DFT results

At the r²SCAN+rVV10 level, triclinic C4H7N8NaO3 (P-1) shows a modulus of rigidity of 10.9 GPa, a tensile modulus of 28.9 GPa, a Poisson's ratio ν of 0.32, a theoretical density of 1.83 g/cm³, a bulk modulus (K) of 22.8 GPa and a universal anisotropy of 8.3.
At the r2SCAN meta-GGA level, monoclinic GaPd3Mn (C2/c) shows a modulus of rigidity of 41.8 GPa, a tensile modulus of 115 GPa, a Poisson's ratio ν of 0.38, a theoretical density of 10 g/cm³, a bulk modulus (K) of 155 GPa and a universal anisotropy of 4.8.
According to r2SCAN meta-GGA, orthorhombic Ru6Sc5La (Immm) has a modulus of rigidity of 60.1 GPa, a tensile modulus of 158 GPa, a Poisson's ratio ν of 0.31, a theoretical density of 7.88 g/cm³, a bulk modulus (K) of 140 GPa and a universal anisotropy of 0.61.
When LuB4 (P4/mbm) is measured, the density is 7.515 g/cm³ (X-ray density). At the r2SCAN meta-GGA level, LuB4 (P4/mbm) shows a modulus of rigidity of 133 GPa, a tensile modulus of 322 GPa, a Poisson's ratio ν of 0.21, a theoretical density of 7.43 g/cm³, a bulk modulus (K) of 187 GPa and a universal anisotropy of 0.82.
At the r2SCAN meta-GGA level, tetragonal RhRuSrB2 (I-4m2) shows a modulus of rigidity of 52.6 GPa, a tensile modulus of 133 GPa, a Poisson's ratio ν of 0.27, a theoretical density of 6.30 g/cm³, a bulk modulus (K) of 90.5 GPa and a universal anisotropy of 3.1.
At the r2SCAN meta-GGA level, tetragonal Rh6TiSc (P4/mmm) shows a modulus of rigidity of 111 GPa, a tensile modulus of 286 GPa, a Poisson's ratio ν of 0.29, a theoretical density of 10.3 g/cm³, a bulk modulus (K) of 224 GPa and a universal anisotropy of 0.60.
According to r2SCAN meta-GGA, weberite-type La3TaO7 (Cmcm) has a modulus of rigidity of 75.0 GPa, a tensile modulus of 193 GPa, a Poisson's ratio ν of 0.28, a theoretical density of 7.04 g/cm³, a bulk modulus (K) of 147 GPa and a universal anisotropy of 0.14.
At the r2SCAN meta-GGA level, Ni6SnTe2 (I4mm) shows a modulus of rigidity of 50.9 GPa, a tensile modulus of 134 GPa, a Poisson's ratio ν of 0.31, a theoretical density of 8.86 g/cm³, a bulk modulus (K) of 120 GPa and a universal anisotropy of 0.24.
At the r2SCAN meta-GGA level, orthorhombic AlRhCoY2 (Imm2) shows a modulus of rigidity of 31.1 GPa, a tensile modulus of 84.0 GPa, a Poisson's ratio ν of 0.35, a theoretical density of 6.27 g/cm³, a bulk modulus (K) of 91.8 GPa and a universal anisotropy of 1.3.
As measured, LaRu4Sb12 (Im-3) has a bulk modulus of 98 GPa. According to r2SCAN meta-GGA, LaRu4Sb12 (Im-3) has a modulus of rigidity of 56.6 GPa, a tensile modulus of 144 GPa, a Poisson's ratio ν of 0.27, a theoretical density of 8.18 g/cm³, a bulk modulus (K) of 104 GPa and a universal anisotropy of 0.37.
According to r²SCAN+rVV10, La2GeAs (Cmcm) has a modulus of rigidity of 38.6 GPa, a tensile modulus of 97.6 GPa, a Poisson's ratio ν of 0.26, a theoretical density of 6.21 g/cm³, a bulk modulus (K) of 67.8 GPa and a universal anisotropy of 0.93.
According to r2SCAN meta-GGA, HfNi2Pd (P4/mmm) has a modulus of rigidity of 89.1 GPa, a tensile modulus of 232 GPa, a Poisson's ratio ν of 0.30, a theoretical density of 12.2 g/cm³, a bulk modulus (K) of 197 GPa and a universal anisotropy of 0.26.